DFT results

formula & space group & system & expt. & method & remark & result \\
\hline
SnV3C2Ge2 & Pmm2 & - & - & hybrid DFT (HSE06) & doubtful: the cell isn't fully relaxed & calculated energy band gap 0.00 eV \\
orthorhombic Ga2AsSb & Pmn2_1, No. 31 & - & GaAs0.5Sb0.5 (alloy, F-43m): band gap = 0.81 eV & HISS+SOC & - & calculated energy band gap 0.90 eV \\
YScIn2N4 & P4/mmm & +2.4% biaxial strain in the (001) plane & - & DFT-PBEsol & without LO-TO splitting & highest-frequency Γ mode without LO–TO splitting 528 1/cm \\
rhombohedral Au & R-3m, No. 166 & - & Au (phase not stated): bulk modulus = 167 GPa (300 K, isothermal, from equation-of-state fit) & PET-OMAD-S (machine-learned potential) & - & incompressibility 162 GPa \\
monoclinic PbSi3C3Sn & Pm, No. 6 & -2% equibiaxial strain in (001) & - & DFT (LDA) & - & D(E) averaged from about 0.2 eV below to about 0.2 eV above E_F 0.264 states/eV per atom; energy relative to the unstrained structure 8.992 meV per atom; direction-averaged in-plane stress σ_ip (positive for tension) -5.044 GPa \\
GaAl4P5 & I-4 & - & - & DFT-PBEsol & - & incompressibility 87 GPa \\
cubic MgCd2Nd & Fm-3m, No. 225 & - & - & DFT (r2SCAN) & - & E_form -0.33 eV per atom \\
MgAl2O4 spinel & Fd-3m & +2.4% uniaxial strain along [111] & unstrained MgAl2O4 (Fd-3m): volume = 9.87 Å³/atom (diffraction) & DFT (r2SCAN) & - & atomic volume 9.6 Å3/atom \\
AgCu2VSe4 & P-42m & - & - & DFT-PBEsol & - & atomic volume 22.9 Å3/atom \\
Cs2ZnSiTe4 & I-42m & - & - & HLE17 & - & electron effective mass 0.58 mₑ \\
MgNbRuNi & F-43m & - & - & LAK & - & atomic volume 15.1 Å3/atom \\
hexagonal Ti3W3Ge2Si & P-62m, No. 189 & - & - & HISS & - & D(E) averaged from about 0.4 eV below to about 0.4 eV above E_F 0.449 states/eV per atom; Hill-averaged shear modulus G_H 100.4 GPa; isotropic Young's modulus in the Voigt–Reuss–Hill (VRH) scheme 260.9 GPa; c11 367.6 GPa; c12 184.5 GPa; c13 133.2 GPa \\
Hf2TiSnC4 & P3m1 & - & - & optB88-vdW & - & atomic volume 15.2 Å3/atom \\
rhombohedral Cd3Zn2STe4 & R3m, No. 160 & - & - & DFT-PBEsol & - & Debye temperature from elastic wave velocities 190.7 K \\
TaNbP2O10 & Amm2 & - & - & hybrid DFT (HSE06) & without LO-TO splitting & highest-frequency Γ mode without LO–TO splitting 1120 1/cm \\
tetragonal Ir2ZnGa & P4/mmm, No. 123 & constrained to the Ir2ZnAl lattice & - & r2SCAN-L & - & D(E) averaged from about 0.2 eV below to about 0.2 eV above E_F 0.213 states/eV per atom; average Fermi velocity 10.09 10⁵ m/s \\
In2Al3As3Bi2 & R3m & - & - & PET-OMat-S (machine-learned potential) & - & min. optical phonon freq. at Γ (imag. as negative) 19.44 1/cm \\
rhombohedral AlGa5N6 & R3, No. 146 & - & - & DFT (LDA) & - & E_form -0.94 eV per atom \\
trigonal KSrRhF6 & P312, No. 149 & +0.5% equibiaxial strain in (11-20) & - & RS-DDH & - & calculated energy band gap 7.34 eV \\
SrAuBi & F-43m & - & - & DFT (LDA) & - & D(E) averaged from about 0.4 eV below to about 0.4 eV above E_F 0.144 states/eV per atom \\
tetragonal SnMoO4 & I4_1md, No. 109 & - & - & hybrid DFT (HSE06) & not the ground state & maximum local spin moment 1.304 Bohr magnetons \\
monoclinic ScAg3As2O8 & C2/m, No. 12 & under an applied pressure of 8 GPa & - & DFT-PBEsol & - & atomic volume 12.3 Å3/atom \\
orthorhombic Ru3RhAl4 & Cmmm, No. 65 & - & - & PET-OMat-S (machine-learned potential) & - & E_form -0.76 eV per atom \\
tetragonal WZnAl2 & I4/mmm, No. 139 & - & - & DFT (LDA) & - & atomic volume 14.2 Å3/atom \\
monoclinic PNO & Cc, No. 9 & +1.5% equibiaxial strain in (001) & - & PET-OMAD-S (machine-learned potential) & - & atomic volume 13.0 Å3/atom \\
LiSrAs & P4/nmm & on the lattice of LiSrP & - & DFT-PBEsol & - & min. optical phonon freq. at Γ (imag. as negative) 96.49 1/cm \\
tetragonal Cs2Na2Mg4As3P & I4mm, No. 107 & under an applied pressure of 8 GPa & - & vdW-DF-C09 & - & calculated energy band gap 1.06 eV \\
tetragonal Nb4C3N & P4/mmm, No. 123 & - & - & DFT-PBEsol & - & E_form -0.77 eV per atom \\
monoclinic SrW2O6 & C2/m, No. 12 & - & - & HISS+SOC & without LO-TO splitting & highest-frequency Γ mode without LO–TO splitting 822 1/cm \\
cubic TaCu2Al & Fm-3m, No. 225 & - & - & PET-OMat-S (machine-learned potential) & - & Hill-averaged shear modulus G_H 35.97 GPa; isotropic Young's modulus in the Voigt–Reuss–Hill (VRH) scheme 100.3 GPa; c11 177.2 GPa; c12 148.6 GPa; c44 65.51 GPa; Voigt-Reuss-Hill Poisson ratio ν_VRH 0.394 \\
tetragonal Pt2Ge & I4/mmm, No. 139 & - & - & DFT (r2SCAN) & - & min. optical phonon freq. at Γ (imag. as negative) 107.9 1/cm \\
monoclinic InAl3AsPSb2 & Cm, No. 8 & - & - & PBEsol+SOC & doubtful: it includes the strain energy of another functional's geometry & formation energy referenced to the Cm phases of InAl3As2Sb2 and InAl3P2Sb2 4.854 meV per atom \\